Simulation summary

In2GaAs3 (Imm2) by DFT-PBE → average volume per atom 28 Å^3/atom
inverse Heusler Mn2CoAl (F-43m), +2.4% (001) biaxial strain by DFT-PBE (remark: doubtful) → total magnetic moment per atom 0.5 μB/atom [experimental value: unstrained Mn2CoAl (F-43m): saturation moment per atom 0.5 μB (polycrystal, 5 K, SQUID magnetometry)]
NbSTe (P-6m2) by rVV10 → average volume per atom 24 Å^3/atom
CaCdPI (Pmm2), at 1 gigapascals by PBE+D3(BJ) (remark: doubtful) → directionally averaged hole effective mass (harmonic mean) 1.963 m0
HfZrMoSe6, sheet by hybrid DFT (HSE06) (remark: doubtful: the k-mesh, or the interpolation on it, may be too coarse) → maximum atom-resolved spin moment 2.115 μ_B
Ga5PSb4 (I-4) by PET-MAD-S 1.6 (machine-learned potential) → lowest zone-center optical phonon frequency (negative if imaginary) 76.55 1/cm
HgO2 (mercury peroxide) (Pa-3) by DFT-PBE → theoretical density 8.737 g/cc, average nearest-neighbor distance 1.793 Å, cell parameter a 5.613 Å, average distance from the O site to the atoms in its nearest-neighbour shell 1.460 Å
rock-salt lutetium bismuthide (Fm-3m), uniaxial strain ∥ [111]: -0.8% by DFT-PBEsol (remark: without LO-TO splitting) → ω_max(Γ) 121 1/cm
ordered In0.5Ga0.25Al0.25P (R3m), at 1 gigapascals by DFT (r2SCAN) → volumetric strain -1.253 %
ordered Si1.5Ge0.5C (P3m1) by MS2 (remark: doubtful: it includes the strain energy of another functional's geometry) → formation energy per atom 0.2 eV/atom
Pb3GeSn2 (P3m1) by PET-MAD-S 1.6 (machine-learned potential) → elastic tensor component C44 14.02 GPa, VRH Poisson's ratio 0.324, v_L (polycrystal) 2.899 km/s, polycrystalline shear wave velocity 1.481 km/s, Debye temperature from elastic constants 149.0 K
ScTaO4 (scandium tantalate) (Pnc2), uniaxial strain ∥ [001]: +0.8% by DFT-PBEsol → lowest zone-center optical phonon frequency (negative if imaginary) 133.0 1/cm